Simulation summary

| formula | symmetry | system | functional | remark | result | experiment |
|---|---|---|---|---|---|---|
| LuB₁₂ (001) | Fm3̄m | thickness t = 7.4 Å | GGA-PBEsol | - | electron work function 5.30 eV | LuB12 (phase not stated): work function = 4.3 eV (compact sample, effective value at 1900 K, thermionic emission) |
| CoIr₂Ti₄ (0001) | R3̄m | thickness t = 13.8 Å | r2SCAN+rVV10 | - | surface formation energy 1.74 J m-2 | - |
| NbSe₂I₂ | C2/m | ultrathin sheet, layer number N = 1 | HSE06+D3 | - | ionization potential 5.79 eV | - |
| AcHO2 | P21 | Lu substituting for Ac, 1 in 8 | optB86b-vdW | - | calculated largest energy gap near the Fermi level 3.408 eV; calculated ε(lowest unoccupied) − ε(highest occupied) 3.408 eV | - |
| AlIn₄AsSb₄ | Imm2 | substitutional phosphorus impurity at the antimony site (site 2 of 4), 1 out of 12 | r2SCAN+SOC | doubtful: it includes the strain energy of another functional's geometry | substitutional energy -0.18 eV | - |
| ZnLa₂BaO₅ | I4/mcm | substitutional lead impurity at the barium site, 1 out of 4 | PBEsol+D3 | - | calculated largest energy gap near the Fermi level 3.281 eV; calculated ε(lowest unoccupied) − ε(highest occupied) 3.281 eV | ZnLa2BaO5 (I4/mcm): optical gap = 4.7 eV (roughly, from a Tauc plot for an indirect gap, at an unstated temperature, by diffuse reflectance, on a powder) |
| TaAs₂ (001) | I4/mmm | thickness t = 8.5 Å | GGA-PBEsol | - | surface formation energy 0.70 J m-2 | - |
| W₂YLiO₈ | P2/c | - | r²SCAN | - | lattice parameter a 4.973 angstrom; b 5.888 angstrom; c-axis lattice parameter 10.89 angstrom | a = 5.004 Å (single crystal, 300 K, single-crystal X-ray diffraction, on the paper's own axes) |
| In₃Cu₂Y₃ | P31m | neutral copper-on-indium antisite defect, 24-atom supercell | GGA-PBEsol | - | density of electronic states g(E) within roughly 0.4 eV on either side of the Fermi level 0.663 states/eV per atom | - |
| LuRbO₂ | P6₃/mmc | neutral lithium in an interstitial position, 32-atom supercell, referenced to the pure elements | GGA-PBEsol | - | defect formation enthalpy ΔH_f 2.28 eV | - |
| HgNO₃I | Pnma | ultrathin sheet, 2L | HSEsol | - | E_vac − E_CBM 3.98 eV | - |
| BiSeBr | P6₃mc | ultrathin sheet, 4L | MS2 | doubtful | E_vac − E_CBM 5.88 eV | - |
| Hf₄GeSi | P4/mcc | - | GGA-PBEsol | - | formation energy -0.76 eV atom⁻¹ | - |
| TiCsO₆I | P312 | neutral oxygen vacancy, 27-atom supercell, referenced to the pure elements | MACE-MPA-0 (machine-learned potential) | - | defect formation enthalpy ΔH_f 0.99 eV | - |
| D019 Ir₃W (101̄0) | - | thickness t = 14.3 Å | MACE-MPA-0 (machine-learned potential) | - | surface formation energy 2.94 J m-2 | - |
| HfSTe | P3m1 | - | HSE06+D3(BJ) | - | calculated VBM–CBM gap 0.33 eV | - |
| GaMg3 | Pm-3m | - | r²SCAN | - | density of electronic states g(E) within roughly 0.4 eV on either side of the Fermi level 0.394 states/eV per atom | - |
| LuAgTe2 | P-3m1 | (10-10) surface, 11.1 Å film | GGA-PBEsol | - | E_vac − E_CBM 4.40 eV | - |
| Ta₂Be₁₇ | R3̄m | neutral boron in an interstitial position, 38-atom supercell | r²SCAN | - | density of electronic states g(E) within roughly 0.4 eV on either side of the Fermi level 0.162 states/eV per atom | - |
| CaPdGa2Ge | I4mm | (100) surface, 8.2 Å film | r2SCAN+SOC | - | density of electronic states g(E) within roughly 0.2 eV on either side of the Fermi level 0.296 states/eV per atom | - |
| VTaO₅ | Pmc2₁ | neutral tantalum vacancy, 28-atom supercell | GGA-PBEsol | - | net spin magnetization integrated over the cell 5 Bohr magnetons; highest spin moment of any atom 1.028 Bohr magnetons | - |
| InCaClBr₂ | Cmcm | - | r2SCAN+rVV10 | - | lattice parameter a 4.207 angstrom; b 14.08 angstrom; c-axis lattice parameter 10.25 angstrom | - |
| PdV (110) | Pnma | thickness t = 9.8 Å | GGA-PBEsol | doubtful | surface formation energy 2.38 J m-2 | - |
| Ga₃In₂As₄Sb (100) | I4̄m2 | thickness t = 8.4 Å | r²SCAN | - | ionization potential 4.68 eV | - |
| Cu₂USi₂ (100) | I4/mmm | thickness t = 3.9 Å | MACE-MPA-0 (machine-learned potential) | - | surface formation energy 1.63 J m-2 | - |
| TaLi₃SSe₃ | R3m | neutral sulfur vacancy, 32-atom supercell | r²SCAN | - | average nearest-neighbor outward relaxation at the defect site -0.041 angstrom; maximum host-atom displacement Δr_max 0.272 angstrom | - |
| Gd₂Te₃ (100) | Pnma | thickness t = 17.9 Å | HSE | - | ionization potential 5.24 eV | - |
| Ga3AlB4N8 | P3m1 | Si substituting for B (site 2 of 4), 25% Si | TASK | doubtful | net spin magnetization integrated over the cell 0.980 Bohr magnetons | - |
| MoWNb (001) | C2/m | thickness t = 9.0 Å | GGA-PBEsol | - | surface formation energy 3.35 J m-2 | - |
| ZnRh₃Nb₂ (110) | P4/mmm | thickness t = 8.1 Å | r2SCAN+SOC | - | density of electronic states g(E) within roughly 0.2 eV on either side of the Fermi level 0.831 states/eV per atom | - |
| AgCo₂Zr₃ | P4/mmm | - | TM | - | calculated VBM–CBM gap 0.00 eV | - |
| K2Pb2AsSb | P3m1 | Ge substituting for Sb, 1 in 4 | revTPSS | doubtful: it includes the strain energy of another functional's geometry | substitutional energy 0.89 eV | - |